DFT results

potassium sodium rubidium selenide (KNaRb<sub>2</sub>Se<sub>2</sub>) [P4mm, No. 99] was studied in r2SCAN, where its energy of formation equals -1.10 eV per atom.
intermetallic MoPt<sub>2</sub>Ag [P4/mmm, No. 123] was studied in TPSS (remark: doubtful: it includes the strain energy of another functional's geometry), where its energy of formation equals -0.23 eV per atom.
Within PBEsol, lanthanum ruthenium aluminum oxide (La<sub>2</sub>RuAlO<sub>6</sub>) [R-3, No. 148] is found to have an energy of formation of -2.77 eV per atom.
rubidium lithium lead oxide (Rb<sub>2</sub>Li<sub>2</sub>PbO<sub>4</sub>) [C2/m, No. 12] was studied in SCAN (remark: doubtful: it includes the strain energy of another functional's geometry), where its energy of formation equals -1.63 eV per atom.
sodium calcium cesium chloride (NaCa<sub>2</sub>CsCl<sub>6</sub>) [R3, No. 146] was studied in BLYP, where its energy of formation equals -2.48 eV per atom.
FeGeN<sub>2</sub> [P6<sub>3</sub>/mmc, No. 194] was studied in LDA (remark: doubtful: it includes the strain energy of another functional's geometry), where its energy of formation equals 0.00 eV per atom.
HfPbS<sub>3</sub>Te [P3m1, No. 156] was studied in optB86b-vdW (remark: doubtful: it includes the strain energy of another functional's geometry), where its energy of formation equals -0.87 eV per atom.
indium gold antimonide (In<sub>4</sub>AuSb<sub>5</sub>) [Imm2, No. 44] was studied in r2SCAN, where its energy of formation equals -0.12 eV per atom.
magnesium tin telluride (MgSn<sub>2</sub>Te<sub>3</sub>) [P-3m1, No. 164] was studied in MACE-MPA-0 (machine-learned potential), where its energy of formation equals -0.47 eV per atom.
Within rMS-RPBEl, platinum antimonide (PtSb<sub>2</sub>) [Fm-3m, No. 225] is found to have an energy of formation of -0.33 eV per atom. Experiment gives PtSb2 (Pa-3) a formation enthalpy of -161 kJ/mol (at 298 K, by direct synthesis calorimetry).
Hg<sub>2</sub>ZnSe<sub>2</sub>Te [I-4m2, No. 119] was studied in PET-OMat-S (machine-learned potential), where its energy of formation equals -0.32 eV per atom.
Within LDA, Cd<sub>2</sub>OSe [I-42d, No. 122] (remark: doubtful: it includes the strain energy of another functional's geometry) is found to have an energy of formation of -0.83 eV per atom.
Within r2SCAN+rVV10, Ti3CuAl2 [P2/m] (remark: doubtful: it includes the strain energy of another functional's geometry) is found to have an energy of formation of -0.31 eV per atom.
MoP2 [Fd-3m] was studied in PET-MAD-S 1.6 (machine-learned potential), where its energy of formation equals 0.58 eV per atom.
Within r2SCAN, HfPbSi<sub>2</sub>CGe<sub>3</sub> [Cm, No. 8] is found to have an energy of formation of 0.29 eV per atom.
Within r2SCAN, Na<sub>2</sub>WOCl<sub>5</sub> [I4mm, No. 107] is found to have an energy of formation of -1.58 eV per atom.
Within PBEsol, K<sub>5</sub>H<sub>4</sub>F [Immm, No. 71] is found to have an energy of formation of -0.72 eV per atom.
Within r2SCAN+rVV10, zirconium hafnium niobium selenide (Zr<sub>2</sub>HfNbSe<sub>8</sub>) [C2/m, No. 12] is found to have an energy of formation of -1.38 eV per atom.
Within PBEsol+SOC, intermetallic HfAg<sub>5</sub> [P4/mmm, No. 123] (remark: doubtful: it includes the strain energy of another functional's geometry) is found to have an energy of formation of 0.02 eV per atom.
Within HSE06, intermetallic PtAl [P3m1, No. 156] (remark: doubtful: it includes the strain energy of another functional's geometry) is found to have an energy of formation of -0.70 eV per atom. As measured, PtAl (P213) has a formation enthalpy of -199.9 kJ/mol (quoted from the de Boer and Pretorius compilations).
Within r2SCAN, cesium sodium hydride (Cs<sub>2</sub>Na<sub>3</sub>H<sub>5</sub>) [C2/m, No. 12] is found to have an energy of formation of -0.24 eV per atom.
intermetallic CaLaPt<sub>2</sub>Zn<sub>2</sub> [P-3m1, No. 164] was studied in r2SCAN, where its energy of formation equals -0.89 eV per atom.
Zn<sub>7</sub>S<sub>2</sub>Te<sub>5</sub> [R3m, No. 160] was studied in r2SCAN, where its energy of formation equals -0.62 eV per atom.
CaAuCu4 [F-43m] was studied in vdW-DF3-opt2, where its energy of formation equals -0.24 eV per atom.